Computed values

GaFeCo2 (space group Fm-3m, No. 225) by OFR2 => net magnetic moment 1.25 μB/atom; vs measured: net moment = 1.26 μB/atom